According to PBE, intermetallic MnFePtNi in Pmm2, no. 25 (+2% biaxial strain in the (010) plane) (remark: doubtful) has a lattice constant a of 2.780 Å, a lattice constant b of 3.501 Å, a lattice constant c of 5.504 Å, a density of 11.30 g/cm³, a mean distance to the nearest neighbour of 2.602 Å and a shortest distance from Ni to its first shell of neighbours of 2.573 Å. At the rVV10 level, AlB2As3 in P3m1, no. 156 (-0.8% biaxial strain in the (0001) plane) shows a lattice constant a of 3.382 Å, a lattice constant c of 21.34 Å, a density of 4.295 g/cm³, a mean distance to the nearest neighbour of 2.204 Å, a shortest distance from Al to its first shell of neighbours of 2.523 Å and a longest distance from Al to its first shell of neighbours of 2.691 Å. According to LDA, CrPdOSe in Pm, no. 6 (+3% uniaxial strain along [100]) has a lattice constant a of 5.279 Å, a lattice constant b of 3.020 Å, a lattice constant c of 7.100 Å, a density of 7.671 g/cm³, a mean distance to the nearest neighbour of 2.056 Å and a shortest distance from O to its first shell of neighbours of 1.933 Å. According to PBEsol, tungsten nitride (WN) in P6_3mc, no. 186 (+2% uniaxial strain along [0001]) has a lattice constant a of 5.639 Å, a lattice constant c of 5.854 Å, a density of 16.30 g/cm³, a mean distance to the nearest neighbour of 2.161 Å, a shortest distance from W to its first shell of neighbours of 2.156 Å and a longest distance from W to its first shell of neighbours of 2.228 Å. When unstrained WN (hexagonal, P-6m2) is measured, the density is 15.94 g/cm³. According to PBE+D3(BJ), zinc tin oxide (ZnSnO2) in P2_1/m, no. 11 (at 9 GPa) has a lattice constant a of 4.620 Å, a lattice constant b of 3.253 Å, a lattice constant c of 7.104 Å, a density of 6.758 g/cm³ and a mean distance to the nearest neighbour of 2.034 Å. According to PBEsol, In2AlGaAs4 in P3m1 (at 1.5 GPa) has a lattice constant a of 4.114 Å, a lattice constant c of 13.57 Å, a density of 5.226 g/cm³, a mean distance to the nearest neighbour of 2.487 Å, a shortest distance from As to its first shell of neighbours of 2.442 Å and a longest distance from As to its first shell of neighbours of 2.613 Å. At the r²SCAN+D3(BJ) level, zirconium chloride (ZrCl4) in P2/c, no. 13 (at 8 GPa) shows a lattice constant a of 5.787 Å, a lattice constant b of 6.684 Å, a lattice constant c of 5.849 Å, a density of 3.616 g/cm³, a mean distance to the nearest neighbour of 2.359 Å and a shortest distance from Zr to its first shell of neighbours of 2.296 Å. In experiments on ZrCl4 (P2/c), a = 6.361, b = 7.407, c = 6.256 Å (X-ray diffraction, on the paper's own axes). In experiments on ZrCl4 (monoclinic, P2/c) at ambient pressure, the density is 2.8 g/cm³. According to r2SCAN, Pb2HfZrO6 in P4mm has a lattice constant a of 5.834 Å, a lattice constant c of 4.226 Å, a density of 9.004 g/cm³ and a mean distance to the nearest neighbour of 2.133 Å. According to rev-vdW-DF2, PbSi2C2Sn in P3m1, no. 156 has a lattice constant a of 3.155 Å, a lattice constant c of 11.74 Å, a density of 6.665 g/cm³, a mean distance to the nearest neighbour of 2.121 Å, a shortest distance from Pb to its first shell of neighbours of 2.811 Å and a longest distance from Pb to its first shell of neighbours of 3.155 Å. According to PBE, Ti2IrNiSi2 in P21/m (+1.5% uniaxial strain along [001]) has a lattice constant a of 6.213 Å, a lattice constant b of 3.731 Å, a lattice constant c of 7.270 Å, a density of 7.938 g/cm³, a mean distance to the nearest neighbour of 2.441 Å and a shortest distance from Si to its first shell of neighbours of 2.310 Å. According to PBEsol, HfZr2WC4 in Cm (-0.5% uniaxial strain along [001]) has a lattice constant a of 10.71 Å, a lattice constant b of 3.221 Å, a lattice constant c of 5.545 Å, a density of 10.45 g/cm³, a mean distance to the nearest neighbour of 2.235 Å and a shortest distance from C to its first shell of neighbours of 2.203 Å. According to PBE, lanthanum manganese carbide (LaMn4C4) in P4_2/n, no. 86 has a lattice constant a of 7.107 Å and a lattice constant c of 3.633 Å. According to PBEsol, HfTiO4 in P21/m (+2.4% uniaxial strain along [010]) has a lattice constant a of 5.605 Å, a lattice constant b of 3.419 Å, a lattice constant c of 7.140 Å, a density of 7.533 g/cm³, a mean distance to the nearest neighbour of 1.962 Å and a shortest distance from Hf to its first shell of neighbours of 2.033 Å. As measured, unstrained HfTiO4 (Pbcn) has a density of 7.21 g/cm³. At the PBEsol level, ordered PbS0.25Se0.75 in P4/mmm, no. 123 shows a lattice constant a of 4.249 Å, a lattice constant c of 12.18 Å, a density of 8.287 g/cm³ and a mean distance to the nearest neighbour of 2.997 Å. According to PBEsol, scandium indium aluminum nitride (ScInAlN3) in Cm, no. 8 (-3.6% biaxial strain in the (001) plane) has a lattice constant a of 15.59 Å, a lattice constant b of 3.000 Å, a lattice constant c of 5.813 Å, a density of 5.766 g/cm³, a mean distance to the nearest neighbour of 2.052 Å and a shortest distance from N to its first shell of neighbours of 1.928 Å. According to PBE+U, potassium cobalt fluoride (K2CoF5) in C2/m, no. 12 has a lattice constant a of 13.00 Å, a lattice constant b of 5.864 Å, a lattice constant c of 7.370 Å and a β of the conventional cell of 117.1 °.